DFT results

Q: What does DFT-PBE give for BaCo2SbAsO8 (space group R3)?
A: The formation energy is -1.39 eV/atom.

Task: estimate the PET-OMat-S (machine-learned potential) result for PtNiGeSi (space group Pm, No. 6).
Answer: shear modulus (Hill average) 57.18 GPa, Young's modulus (Hill average) 151.9 GPa, Poisson's ratio (Hill average) 0.328, longitudinal speed of sound in a polycrystal 4.691 km/s, transverse speed of sound in a polycrystal 2.373 km/s and elastic Debye temperature 324.9 K

Q: What does DFT-PBEsol give for Cs<sub>2</sub>LiVS<sub>4</sub> (space group Fddd, No. 70) (+1.2% axial strain in the [010] direction)?
A: The volume is 29.9 Å³/atom.
When unstrained Cs2LiVS4 (Fddd) is measured, the volume is 29.98 Å³/atom (diffraction).

Q: What does r2SCAN+SOC give for ThPb (space group Pm-3m, No. 221) (remark: doubtful: it includes the strain energy of another functional's geometry)?
A: The formation energy is -0.31 eV/atom.

Q: What does DFT-PBE give for LaTaP<sub>2</sub>F<sub>2</sub> (space group R-3m, No. 166) (remark: doubtful)?
A: The density of states within about 0.2 eV of the Fermi level is 0.059 states/eV per atom.

Q: What does DFT-PBEsol give for InAl<sub>2</sub>As<sub>3</sub> (space group I-4m2, No. 119) (in the InAl<sub>2</sub>Sb<sub>3</sub> lattice)?
A: The lowest optical phonon at the zone centre (negative if imaginary) is 66.86 cm⁻¹.

Q: What does SCAN give for KNbS<sub>3</sub> (space group R3m, No. 160)?
A: The hole mass (harmonic mean over directions) is 0.667 m_e.

Q: What does rSCAN give for AlB2-type ZrB2 (space group P6/mmm) (-1.2% biaxial strain in the (0001) plane)?
A: The computed band gap is 0.00 eV.

Task: estimate the DFT-r2SCAN result for Li<sub>2</sub>MnOF<sub>3</sub> (space group C2/m, No. 12).
Answer: magnetic moment 0.57 μB/atom

Q: What does DFT-r2SCAN give for purple plague (AuAl<sub>2</sub>) (pressurized to 20 GPa)?
A: The density of states within about 0.2 eV of the Fermi level is 0.271 states/eV per atom and the mean Fermi velocity is 11.41 10⁵ m/s.

Q: What does HSE06@PBE give for LaYO<sub>3</sub> (space group P3m1, No. 156) (biaxial ε<sub>∥</sub> = -1.2%, (0001) plane)?
A: The computed smallest direct gap is 6.337 eV.

Task: estimate the AM05 result for SnGe (space group P6<sub>3</sub>mc, No. 186).
Answer: energy relative to the P2 structure -63.92 meV/atom